Simulation summary

BeAsBr in Cmcm, No. 63
functional: r2SCAN+rVV10
volume: 21.8 A^3/atom

Cs₃Ca₂PuO₆ in C2/m, No. 12
functional: r2SCAN meta-GGA
unsigned on-site spin magnetic moment (Pu, w/ SOC): 2.70 μB
total spin moment M_spin with spin–orbit coupling (SOC): 2.85 μB per formula unit

YAcPuO₆ in P3̄1c, No. 163
functional: r2SCAN+U
volume magnetization μ_0M: 0.16 T

C₂₀H₁₈I₄N₄O₂ in P1̄, No. 2
functional: r2SCAN+rVV10
volume: 12.9 A^3/atom
experiment: volume 14.11 Å³/atom (273 K, diffraction)

La2GeBrCl in P3m1
functional: r2SCAN + SOC
VB spin splitting: 0.00 meV
conduction-electron spin splitting: 0.00 meV
spin-splitting parameter α of the conduction band: 0.06 eV Å

Ca₂RhCuIn in Imm2, No. 44
functional: r2SCAN meta-GGA
principal EFG component V_zz at the Ca site: -2.40 ×10²¹ V/m²
(V_xx − V_yy)/V_zz at the Ca site: 0.92
magnitude of the Ca quadrupole coupling constant: 2.37 MHz
maximum calcium nuclear quadrupole resonance (NQR) frequency: 0.462 MHz
principal EFG component V_zz at the Rh site: -5.69 ×10²¹ V/m²
(V_xx − V_yy)/V_zz at the Rh site: 0.88

TiV₃Ge₂C₂ in P3m1, No. 156
functional: r2SCAN meta-GGA
d ln μ/d ln V of the magnetic moment μ: 7.37
hydrostatic bulk modulus: 187 GPa

YPd₃Si in P4mm, No. 99
functional: r2SCAN meta-GGA
colour parameter L*: 79
redness (a*): 1
CIELAB b*: 5
CIELAB chroma: 5

Y2PtCu3Al4 in P-4m2
functional: r2SCAN meta-GGA
average Bader volume per Y atom: 15.9 Å3
average Bader volume per Pt atom: 29.9 Å3
average Bader volume per Cu atom: 23.6 Å3
average Bader volume per Al atom: 10.3 Å3

Ta₃PoI₇ in P3m1, No. 156
functional: r2SCAN+rVV10
electron effective mass in the ab plane: 2.3 m_0
electron effective mass along c: 0.60 m_0

ZrRhCu in Cmcm, No. 63
functional: r2SCAN meta-GGA
remark: metallic, and in good metals electrons carry most of the heat
B/G: 3.15
longitudinal speed of sound: 5.19 km/s
shear-wave speed c_s: 2.45 km/s
average elastic wave velocity v_m: 2.76 km/s
T_D: 325 K
κ_min: 0.88 W/(m·K)

CaScGa3 in Cmcm
functional: r2SCAN meta-GGA
average Bader volume per Ca atom: 14.2 Å3
average Bader volume per Sc atom: 13.3 Å3
average Bader volume per Ga atom: 26.1 Å3

ZrPt₂In₇ in I4/mmm, No. 139
functional: r2SCAN meta-GGA
real permittivity ε′ at 633 nm: 3.5
imaginary part of the dielectric function at 633 nm: 26

C₁₂H₁₅Cl₂CoN₄O in P1̄, No. 2
functional: r2SCAN + SOC
VB spin splitting: 0.00 meV
spin-splitting coefficient α_VB: 0.00 eV Å
conduction-electron spin splitting: 0.00 meV
spin-splitting parameter α of the conduction band: 0.00 eV Å

Mg₃V₂Al₁₈ in Fd3̄m, No. 227
functional: r2SCAN meta-GGA
absorptive part of the interband relative permittivity at 0.5 eV: 82
absorptive part of the interband relative permittivity at 0.75 eV: 70
absorptive part of the interband relative permittivity at 1 eV: 77
absorptive part of the interband relative permittivity at 1.25 eV: 69
absorptive part of the interband relative permittivity at 1.5 eV: 55
absorptive part of the interband relative permittivity at 2 eV: 36

RbK₄Np₃O₁₂ in Im3̄m, No. 229
functional: HSE06 hybrid DFT
computed E_g: 2.85 eV